r2SCAN+rVV10 predicts that the (100) As1 Ca1 Ni2 Si1 surface (I4mm, #107) (thickness t = 6.0 Å) has a density of states within about 0.2 eV of the Fermi level of 0.593 states/eV per atom.
LDA predicts that Mo2 Nb1 Se8 Ta1 (Cm, #8) (remark: doubtful: it includes the strain energy of another functional's geometry) has an energy of formation of -0.76 eV/atom.
PBEsol predicts that Rh1 Sc6 Te2 (P31m, #157) has a density of states within about 0.4 eV of the Fermi level of 1.045 states/eV per atom.
HSE06 predicts that the (100) surface of RbLiBr2 (Immm) (10.7 Å film) has a calculated smallest direct gap of 5.036 eV.
TM gives a neutral S vacancy (next to 3 W) in NbW3S4Se4 (P-6m2) (36-atom cell) a density of states within about 0.4 eV of the Fermi level of 0.276 states/eV per atom.
r²SCAN gives the (110) C1 N2 Nb1 Ti2 surface (I4mm, #107) (thickness t = 8.6 Å) a mean distance to the nearest neighbour of 2.074 Å, a distance between the film's outermost nuclei of 6.720 Å and a shortest distance between two atoms of 1.981 Å.
r²SCAN gives the point defect P(Ga)⁰ (site 4 of 5) in Al2 Ga5 P7 (R3m, #160) (42-site supercell, all Δμ = 0 relative to the elemental phases) a defect formation energy of 3.19 eV.
PBEsol predicts that the point defect V(S)⁰ (site 3 of 6) in Cd5 Mg3 S6 Se2 (Cm, #8) (supercell size: 32 atoms) has a calculated widest gap near the Fermi level of 1.541 eV and a calculated gap between filled and empty levels of 1.541 eV.
BEEF-vdW gives Ta substituting for Ti in δ′-Ti2N (I41/amd) (1 in 20) a density of states within about 0.4 eV of the Fermi level of 0.516 states/eV per atom.
r²SCAN gives Ca1 Co1 O1 S1 (Cmc2_1, #36) a largest spin moment on one atom of 2.253 μB. Experiment gives Ca1 Co1 O1 S1 (P63mc) an ordered moment of 2.72 μB (for Co, 8 K, neutron powder diffraction).
LDA gives silver phosphate (R3c, #161) a calculated widest gap near the Fermi level of 0.862 eV and a calculated gap between filled and empty levels of 0.862 eV.
PBEsol+DMFT predicts that the point defect Sb(S) (site 2 of 3) in Mo3 S6 Se2 V1 (P-6m2, #187) (1 out of 18) has a largest lasting moment of a d shell in the paramagnet of 0.602 μB and a largest instantaneous moment of a d shell of 1.891 μB.
PBEsol predicts that As10 Ba1 Ge7 P2 (P-1, #2) has a hole mass (harmonic mean over directions) of 0.357 m_e and an energy of mixing from BaGe7P12 and BaGe7As12 in the R-3 structure of 5.001 meV/atom.
r²SCAN gives a neutral Li interstitial in CsLiZrF6 (P312) (27-atom cell, from the pure elements) a defect formation energy of 0.40 eV.
PBEsol predicts that Al4 Ta1 Ti1 (Cmcm, #63) has an energy of formation of -0.35 eV/atom.
r²SCAN gives Hf1 N4 Nb1 Zr2 (R-3m, #166) a density of states within about 0.4 eV of the Fermi level of 0.341 states/eV per atom.
PBEsol predicts that CoCu3Al4 (P4/mmm) (remark: without LO-TO splitting) has a top optical phonon of 370 cm-1.
MS-B86bl predicts that Ga substituting for Al (11-fold site) in IrAl3 (P63/mmc) (16.7% Ga) has a density of states within about 0.4 eV of the Fermi level of 0.247 states/eV per atom.
HSE06 gives Ge2 Ni1 Pd1 (P2_1/m, #11) a density of states within about 0.2 eV of the Fermi level of 0.255 states/eV per atom.
AM05 predicts that Ti4C3Ge MAX phase has a density of states within about 0.4 eV of the Fermi level of 0.280 states/eV per atom.
PBEsol predicts that Sc3Ir2NiSn3 (P-62m) has an elastic constant C44 of 88.03 GPa and a Poisson's ratio (Hill average) of 0.289.
r2SCAN+D3(BJ)+SOC predicts that an isolated sheet of Mo1 S1 Se1 (R3m, #160) (2-layer-thick film) has a cleavage energy of 0.47 J/m2.
r2SCAN+SOC predicts that the point defect Pt(Cu)⁰ in Ag1 Al9 Cu1 Pt1 (P4mm, #99) (supercell size: 48 atoms) has a density of states within about 0.4 eV of the Fermi level of 0.279 states/eV per atom.
HSE06 gives the (101) tetragonal silver cadmium iodide surface (I-42m, #121) (thickness t = 11.3 Å) a mean distance to the nearest neighbour of 2.785 Å, a distance between the film's outermost nuclei of 10.43 Å and a shortest distance between two atoms of 2.745 Å.